ScNbO4 (C2/m), +1.6% biaxial strain in the (001) plane by r2SCAN -> atomic volume 14.0 Å^3/atom
Ta6GeSi2 (P-62m) by r2SCAN -> density of states within about 0.2 eV of the Fermi energy 0.825 states/eV per atom
ScPtNiCu (No. 47) by r2SCAN -> lattice constant a 3.684 Å, b-axis length 3.862 Å, c-axis length 3.921 Å, D_calc 10.78 g/cm^3, mean nearest-neighbor separation 2.669 Å
Ga2AlNP2 (I-4m2), +3% uniaxial strain along [001] by revPBE0 -> calculated smallest direct gap 2.012 eV
TiGe (No. 71) by PBEsol -> atomic volume 17.3 Å^3/atom
B2NP (No. 160), +1.5% biaxial strain in the (0001) plane by LDA -> calculated smallest direct gap 1.386 eV
Ba2NF (No. 166), at 8 GPa by PBEsol (remark: doubtful) -> average electronic part of the relative permittivity 5.884, mean long-wavelength refractive index 2.426
GaAl3P2Sb2 (No. 160) by GAM -> atomic volume 25.5 Å^3/atom
BaSi2 (No. 191), -1% uniaxial strain along [11-20] by PBEsol (remark: without LO-TO splitting) -> ω_max(Γ) 443 cm^-1 [experiment: BaSi2 (orthorhombic, Pnma): highest zone-centre phonon 486 cm⁻¹ (film, Raman microscopy)]
Ge3Si5 (P-4m2), +3.6% biaxial strain in the (110) plane, other dimensions held by Tersoff (force field) -> strain energy per atom 32.00 meV atom⁻¹, average in-plane stress (tensile positive) 6.296 GPa
LaCu2Sn3 (No. 191), on the lattice of LaCu2Ga3 by HSEsol (remark: without LO-TO splitting) -> ω_max(Γ) 356 cm^-1
Pt3Cu (No. 123), on the lattice of Au3Cu by r2SCAN -> phonon-induced electrical resistivity parallel to the basal plane at 300 K 28.03 μΩ·cm, c-axis ρ_e-ph at 300 K 33.26 μΩ·cm, total EPC strength λ 0.945, electronic mean free path ℓ at 300 K 3.125 nm